Q: What does DFT-PBEsol give for CsZn4BiAs2 (P4/mmm)?
A: The mean atomic volume is 24.4 A^3/atom.

Task: estimate the DFT (LDA) result for Pb4SnSTe4 (R3m).
Answer: mean atomic volume 30.1 A^3/atom

Task: estimate the PET-MAD-S 1.6 (machine-learned potential) result for Zn3Se2Te (Imm2).
Answer: mean atomic volume 24.6 A^3/atom

Q: What does HISS give for Li2CdSnS4 (I-42m)?
A: The mean atomic volume is 22.4 A^3/atom.
Measurements on Li2CdSnS4 (Pmn21) find a volume of 22.48 Å³/atom (296 K, diffraction).

Q: What does DFT (r2SCAN) give for TaSi (Pnma) (-0.5% strain applied along the [001] axis)?
A: The mean atomic volume is 15.1 A^3/atom.

Task: estimate the GAM result for zinc-blende CdS (F-43m).
Answer: mean atomic volume 27.0 A^3/atom
Measurements on CdS (F-43m) find a volume of 24.81 Å³/atom (diffraction).

Q: What does hybrid DFT (HSE06) give for Pb2FeNbO6 (P4/mmm)?
A: The mean atomic volume is 12.8 A^3/atom.

Task: estimate the PET-MAD-S 1.6+D3(BJ) (machine-learned potential) result for MgCdTe2 (Cm).
Answer: mean atomic volume 33.7 A^3/atom

Task: estimate the optB88-vdW result for Mn3Rh (Pm-3m) (+2.25% biaxial strain in the (001) plane).
Answer: mean atomic volume 11.8 A^3/atom

Task: estimate the hybrid DFT (HSE06) result for FePt2Zn (P4/mmm).
Answer: mean atomic volume 14.3 A^3/atom

Q: What does AM05 give for Lu2TaNbO8 (I-4)?
A: The mean atomic volume is 11.8 A^3/atom.

Q: What does hybrid DFT (HSE06) give for HfZr2ScGa4Sb4 (Imm2)?
A: The mean atomic volume is 21.7 A^3/atom.